{"formula": "TiNi3Cu2", "sg": "P4/mmm", "xc": "GGA-PBEsol", "volume [Å³ per atom]": 11.5}
{"formula": "WIrO4", "sg": "Cmmm", "xc": "HSE", "volume [Å³ per atom]": 10.9}
{"formula": "Ti5Ni3", "sg": "P4/mmm", "xc": "r²SCAN+rVV10", "volume [Å³ per atom]": 14.1}
{"formula": "CsBr", "sg": "R3m", "xc": "r²SCAN", "volume [Å³ per atom]": 48.7}
{"formula": "In3P2As", "sg": "P-3m1", "xc": "GGA-PBEsol", "volume [Å³ per atom]": 21.1}
{"formula": "AgNbHf2", "sg": "P4/mmm", "xc": "r²SCAN+rVV10", "volume [Å³ per atom]": 19.6}
{"formula": "Zn5Sr", "sg": "P6/mmm", "xc": "AM05", "volume [Å³ per atom]": 17.4, "experiment": "Zn5Sr (Pnma): volume = 19.59 Å³/atom (diffraction)"}
{"formula": "ordered PdAl0.5Ga0.5", "sg": "P4/mmm", "xc": "r²SCAN+rVV10", "volume [Å³ per atom]": 14.2}
{"formula": "Y2Pt2Ag", "sg": "Immm", "xc": "PET-OMat-S (machine-learned potential)", "volume [Å³ per atom]": 21.6}
{"formula": "Ga2Co3FeCr2C2", "sg": "Fmmm", "xc": "GGA-PBEsol", "volume [Å³ per atom]": 10.6}
{"formula": "CuNiZr", "sg": "I4mm", "xc": "GGA-PBEsol", "volume [Å³ per atom]": 14.5}
{"formula": "SnInZnMg", "sg": "P3m1", "xc": "HSE", "volume [Å³ per atom]": 24.5}
{"formula": "ZrHfPb2O6", "sg": "P1", "case": "pressure: 3 GPa", "xc": "HSE", "volume [Å³ per atom]": 14.1}
{"formula": "YCuMg5", "sg": "P4/mmm", "xc": "GGA-PBEsol", "volume [Å³ per atom]": 22.4}
{"formula": "AgMgRbTe2", "sg": "I-4m2", "xc": "GGA-PBEsol", "volume [Å³ per atom]": 30.8}
{"formula": "InSc2N3", "sg": "Immm", "case": "under biaxial strain of +1.6% in the (010) plane", "xc": "r²SCAN", "volume [Å³ per atom]": 12.1}